Simulation summary

* AgPd₆Mn₂ [C2/m]: PET-OMat-S (machine-learned potential) (remark: not the ground state) mean atomic volume 15 Å³/atom
* Ti10B3C3Si4 [P2/m]: GGA-PBEsol mean atomic volume 13 Å³/atom
* CuLa₃ [P4/mmm]: GGA-PBEsol mean atomic volume 28 Å³/atom
* AuMgCa₂ [P4/mmm]: PET-OMAD-S (machine-learned potential) mean atomic volume 26 Å³/atom
* BiRbF₆ [R3̄]: r2SCAN+SOC mean atomic volume 17 Å³/atom; vs expt.: volume 16.93 Å³/atom (diffraction)
* Al₂In₂PAs₃ [P3m1]: GGA-PBEsol mean atomic volume 25 Å³/atom
* Sn₂ZnMgP₄O₁₆ [C2/m]: MACE-MPA-0 (machine-learned potential) mean atomic volume 12 Å³/atom
* KF [P6₃/mmc]: HSE mean atomic volume 19 Å³/atom; vs expt.: KF (Fm-3m): volume 19.11 Å³/atom (diffraction)
* Mg2YNi [Cmcm]: SevenNet-l3i5 (machine-learned potential) mean atomic volume 21 Å³/atom
* CuC₄N₃ [Ima2]: rev-vdW-DF2 mean atomic volume 14 Å³/atom
* A15 Mo: GGA-PBEsol mean atomic volume 16 Å³/atom; vs expt.: Mo (Im-3m): volume 15.59 Å³/atom (diffraction)
* Co₂TbB₂ [I4/mmm]: r²SCAN (remark: not the ground state) mean atomic volume 12 Å³/atom
* Pt₃Cs₂S₄ [Fmmm]: r²SCAN mean atomic volume 27 Å³/atom; vs expt.: volume 26.22 Å³/atom (diffraction)
* CaS₂ [Immm]: GAM mean atomic volume 24 Å³/atom
* ZrSrO₃ [Pmc2₁]: SevenNet-0 (machine-learned potential) mean atomic volume 14 Å³/atom; vs expt.: ZrSrO3 (Pnma): volume 13.79 Å³/atom (diffraction)
* Au₂Mo [Cmcm]: EAM (force field) mean atomic volume 17 Å³/atom
* Hg₂AgLi₃Si₂Se₈ [P1]: GGA-PBEsol mean atomic volume 24 Å³/atom
* Au₃Na₂RbSb₂ [R3̄m]: SOGGA11 mean atomic volume 29 Å³/atom
* Co3PdNi2 [P-6m2]: GGA-PBEsol mean atomic volume 11 Å³/atom
* CrInCs₂I₃Cl₃ [Fmm2]: HSE mean atomic volume 38 Å³/atom
* ordered W₀.₅Mo₀.₅S₂ [Pc]: PET-MAD-S 1.6+D3(BJ) (machine-learned potential) mean atomic volume 18 Å³/atom
* AgCu₃Si₂Se₆ [P1]: r²SCAN mean atomic volume 22 Å³/atom
* AuCuEuGe₂ [F222]: GGA-PBEsol mean atomic volume 19 Å³/atom
* InAu₃CuSb [R3m]: PET-MAD-S 1.6 (machine-learned potential) mean atomic volume 19 Å³/atom